{"formula": "Ba₂O₆PbTi", "sg": "P4/mmm", "case": "under 8 GPa pressure", "xc": "vdW-DF", "me* [m₀]": 0.27}
{"formula": "CaPbS₂", "sg": "P4/mmm", "xc": "PBE", "remark": "doubtful", "static dielectric constant": 41.0}
{"formula": "CdTe₂Zn", "sg": "P3m1", "case": "under biaxial strain of +3% in the (0001) plane, other dimensions fixed", "xc": "PBEsol", "strain energy [meV atom⁻¹]": 15.92, "mean biaxial stress (tension positive) [GPa]": 2.692}
{"formula": "β′-AgMg", "case": "under 16 GPa pressure", "xc": "PBE", "mean density of states in a window of roughly ±0.2 eV centred on EF [states/eV per atom]": 0.263, "average vF [10⁵ m/s]": 13.12}
{"formula": "CuMg", "sg": "P4mm", "xc": "PET-OMAD-S (machine-learned potential)", "E_f [eV/atom]": -0.04}
{"formula": "B1 barium telluride", "xc": "PBE", "atomic volume [Å3/atom]": 44.5, "experiment": "volume = 42.62 Å³/atom (diffraction)"}
{"formula": "Cu₃MgPdV₃", "sg": "P4mm", "case": "+2.4% equibiaxial strain in (001)", "xc": "PBEsol", "strain along the (001) plane normal [%]": -3.410}
{"formula": "BaO₆PbZr₂", "sg": "P4/mmm", "case": "+2% [100] uniaxial strain", "xc": "PBE", "strain energy [meV atom⁻¹]": 4.506, "σ (uniaxial, tension positive) [GPa]": 4.683}
{"formula": "AlPt₃Zn₂", "sg": "P4/mmm", "xc": "r2SCAN", "remark": "doubtful: it includes the strain energy of another functional's geometry", "E_f [eV/atom]": -0.79}
{"formula": "AuGaTe₂", "sg": "C2/m", "xc": "PET-MAD-S 1.6 (machine-learned potential)", "remark": "doubtful: it relaxed to a cell whose proportions differ from the given one's by over 8%", "lowest ω_opt(Γ) (< 0 if imaginary) [cm⁻¹]": 42.90}
{"formula": "CuO₂Sc", "sg": "P3m1", "xc": "PBEsol", "remark": "doubtful", "hole effective mass mh* harmonically averaged over directions [m₀]": 6.146}
{"formula": "AgAsBiI", "sg": "R3m", "xc": "LDA", "remark": "doubtful", "G_Hill [GPa]": 12.66, "Young's modulus E in the Hill approximation [GPa]": 35.00, "elastic stiffness coefficient c11 [GPa]": 77.96, "elastic stiffness coefficient c12 [GPa]": 42.83, "elastic stiffness coefficient c13 [GPa]": 39.21, "elastic stiffness coefficient c33 [GPa]": 55.34}